First-principles data

Q: What does PBE give for AsCa4KO3 in P-6m2, #187 (-2% (10-10) biaxial strain)?
A: The cell volume per atom is 23.9 A^3/atom.

Task: estimate the SevenNet-l3i5 (machine-learned potential) result for LaO6Pb2Ta in Pmm2, #25.
Answer: cell volume per atom 18.1 A^3/atom

Task: estimate the MACE-MPA-0 (machine-learned potential) result for Hf2O8TiZr in P-42m, #111 (uniaxial strain ∥ [110]: -2%).
Answer: cell volume per atom 11.1 A^3/atom

Q: What does PET-OMat-S (machine-learned potential) give for rhombohedral Bi in R-3m (-0.5% biaxial strain in the (0001) plane)?
A: The cell volume per atom is 36.5 A^3/atom.
As measured, unstrained Bi (R-3m) has a volume of 35.07 Å³/atom (78 K, diffraction).